Compound, Symmetry, Case, Theory, Remark, Work function [eV], experiment
Al3Ag(111), Pm-3m, 11.6 Å film, PBEsol, -, 4.05, -
α-Ti(0001), P63/mmc, 9.2 Å film, MS2, -, 4.61, "work function 4.45 eV (hcp, (0001) face)"
Nb2STeSe2, -, 2D slab, WC, -, 5.41, -
Ca2CuO2Cl2(100), I4/mmm, 7.7 Å film, PBEsol, -, 5.06, -
Co, -, "thin (111)-oriented layer, about 8 Å thick, with Pd for the outermost Co", PBE, -, 5.03, -
MoReSe4, Cm, "sheet, 1 layer", PBEsol, -, 4.33, -
epsilon-TiO(10-10), -, 15.6 Å film, PBE, -, 3.09, TiO (phase not stated): work function 4.7 eV (photoemission spectroscopy)
AlB2(11-20), P6/mmm, 6.0 Å film, PBE, -, 4.77, -
InCo(110), Pm-3m, 4.3 Å film, PBEsol, -, 4.38, -
TaWGe4(100), Cmmm, 9.4 Å film, WC, -, 4.17, -
Sc4InN5, C2/m, "(100) surface, 9.2 Å film", LDA, -, 3.81, -
FeB-type TiSi(010), Pnma, 3.6 Å film, PBE, -, 4.29, -
hcp Ni(10-10), -, 8.6 Å film, PBE, -, 4.96, Ni (Fm-3m): work function 5.1 eV (measured in UHV)
W3GeSi5, Imm2, "(010) surface, 4.9 Å film", PBE, -, 4.87, -
Pt2STe, -, "neutral Te monovacancy (VTe) in a sheet, 36-atom cell", WC, doubtful, 4.47, -
IrCu(110), P4/mmm, 3.8 Å film, PBE, -, 5.27, -
PdSe2, Pa-3, "(010) surface, 6.3 Å film", PBE, -, 5.03, "PdSe2 (puckered pentagonal layered, Pbca): work function 4.88 eV (film, 20 layers, Kelvin probe force microscopy)"
MgAl2(100), Cmcm, 8.3 Å film, PBEsol, -, 4.09, -
LiZrTa, P63/mmc, "(10-10) surface, 16.5 Å film", PBE, -, 3.39, -
MnCoPtNi, -, "thin (110)-oriented layer, about 8 Å thick (on the ordered crystal's own axes), with Cu for the outermost Mn", PBEsol, -, 5.15, -
VO2, -, "(100) film, about 11 Å thick", PW91, -, 5.87, -
MoVS4, Pmma, "sheet, 1 layer", PBE+D3(BJ), -, 5.93, -
ScP, -, "(001) film, about 11 Å thick", PBE, -, 4.33, -
WMo2(010), Fmmm, 8.9 Å film, PBEsol, -, 4.80, -